| Crystal | Symmetry | Case | Theory | Remark | Result | expt. |
|---|---|---|---|---|---|---|
| Fe3CoMnNi | P4mm | +2.4% shear strain between [001] and [110] | DFT-LDA | doubtful | density of electronic states g(E) within roughly 0.2 eV on either side of the Fermi level 1.581 states/eV per atom | - |
| MnNiP | P-62m | -1.2% biaxial strain in the (0001) plane | DFT (PBE) | - | density of electronic states g(E) within roughly 0.2 eV on either side of the Fermi level 0.535 states/eV per atom; spin polarisation near the Fermi level -61.35 %; maximum spin magnetic moment on a single atom 2.291 μB | - |
| Ni2Cu5 | C2/m | +2.4% biaxial strain in the (001) plane | DFT (PBEsol) | - | density of electronic states g(E) within roughly 0.2 eV on either side of the Fermi level 0.540 states/eV per atom; E_strain 8.148 meV atom⁻¹; ⟨σ∥⟩ (tension positive) 4.561 GPa | - |
| Ta3NbC4 | Pmmm | - | DFT-LDA | - | density of electronic states g(E) within roughly 0.2 eV on either side of the Fermi level 0.321 states/eV per atom | - |
| RhPd | P4/mmm | - | rVV10 | - | density of electronic states g(E) within roughly 0.2 eV on either side of the Fermi level 1.759 states/eV per atom; ⟨vF⟩ 3.579 10⁵ m/s | - |
| Ni3Cu3Sn2 | Amm2 | +3.6% biaxial strain in the (001) plane | DFT (PBEsol) | - | density of electronic states g(E) within roughly 0.2 eV on either side of the Fermi level 0.539 states/eV per atom; E_strain 22.66 meV atom⁻¹; ⟨σ∥⟩ (tension positive) 7.290 GPa | - |
| BiSbO4 | P-4m2 | - | LAK | - | density of electronic states g(E) within roughly 0.2 eV on either side of the Fermi level 0.149 states/eV per atom | - |
| GeInSbSe4 | I-4m2 | - | DFT-LDA | - | density of electronic states g(E) within roughly 0.2 eV on either side of the Fermi level 0.217 states/eV per atom | - |
| InBP2 | P-4m2 | +3% biaxial strain in the (001) plane | DFT (PBEsol) | - | density of electronic states g(E) within roughly 0.2 eV on either side of the Fermi level 0.096 states/eV per atom; E_strain 15.25 meV atom⁻¹; ⟨σ∥⟩ (tension positive) 4.608 GPa | - |
| NbPtTe4 | P2/m | - | DFT (PBE) | - | density of electronic states g(E) within roughly 0.2 eV on either side of the Fermi level 0.642 states/eV per atom | - |
| CsMn2P2 | I4/mmm | - | DFT (PBE) | - | density of electronic states g(E) within roughly 0.2 eV on either side of the Fermi level 0.658 states/eV per atom; spin polarisation near the Fermi level -68.15 %; maximum spin magnetic moment on a single atom 1.876 μB | ordered moment = 2.94 μB (for Mn, 3.5 K, neutron powder diffraction) |
| Zr2Rh | I4/mcm | -0.75% biaxial strain in the (001) plane | DFT (r2SCAN) | - | density of electronic states g(E) within roughly 0.2 eV on either side of the Fermi level 1.230 states/eV per atom; E_strain 1.595 meV atom⁻¹; ⟨σ∥⟩ (tension positive) -1.838 GPa | - |
| AlCu | R-3m | - | DFT-LDA | - | density of electronic states g(E) within roughly 0.2 eV on either side of the Fermi level 0.322 states/eV per atom; ⟨vF⟩ 9.468 10⁵ m/s | - |
| KGaHg2 | F-43m | - | SCAN | - | density of electronic states g(E) within roughly 0.2 eV on either side of the Fermi level 0.437 states/eV per atom; ⟨vF⟩ 8.490 10⁵ m/s | - |
| Au6CSi2 | P-62m | at 4 GPa | DFT (PBEsol) | - | density of electronic states g(E) within roughly 0.2 eV on either side of the Fermi level 0.383 states/eV per atom | - |
| Li3Nb2Ir3B | R3m | - | DFT (PBEsol) | - | density of electronic states g(E) within roughly 0.2 eV on either side of the Fermi level 0.522 states/eV per atom | - |
| HfTiNi6 | P-6m2 | - | DFT (PBEsol) | doubtful | density of electronic states g(E) within roughly 0.2 eV on either side of the Fermi level 0.251 states/eV per atom | - |
| NiGaAs | F-43m | on the lattice of NiSiAs | DFT (PBE) | - | density of electronic states g(E) within roughly 0.2 eV on either side of the Fermi level 0.310 states/eV per atom; ⟨vF⟩ 6.990 10⁵ m/s; maximum spin magnetic moment on a single atom 0.000 μB | - |
| HfTiSi2 | P21/m | -2.4% uniaxial strain along [001] | DFT (PBEsol) | - | density of electronic states g(E) within roughly 0.2 eV on either side of the Fermi level 0.265 states/eV per atom; E_strain 5.172 meV atom⁻¹; uniaxial stress (tension positive) -4.444 GPa | - |
| TaW4Nb3 | Cmmm | - | revTPSS | - | density of electronic states g(E) within roughly 0.2 eV on either side of the Fermi level 0.668 states/eV per atom | - |
| AgSbPCl | Amm2 | at 4.5 GPa | PBE+D3(BJ) | - | density of electronic states g(E) within roughly 0.2 eV on either side of the Fermi level 0.188 states/eV per atom | - |
| Mg4AlSb | R-3m | - | DFT (r2SCAN) | doubtful | density of electronic states g(E) within roughly 0.2 eV on either side of the Fermi level 0.195 states/eV per atom | - |
| NbWS2Se2 | P-6m2 | - | rev-vdW-DF2 | - | density of electronic states g(E) within roughly 0.2 eV on either side of the Fermi level 0.483 states/eV per atom | - |
| TiNbSi4 | Amm2 | -4.5% biaxial strain in the (001) plane | DFT (PBE) | - | density of electronic states g(E) within roughly 0.2 eV on either side of the Fermi level 0.479 states/eV per atom; E_strain 71.28 meV atom⁻¹; ⟨σ∥⟩ (tension positive) -17.62 GPa | - |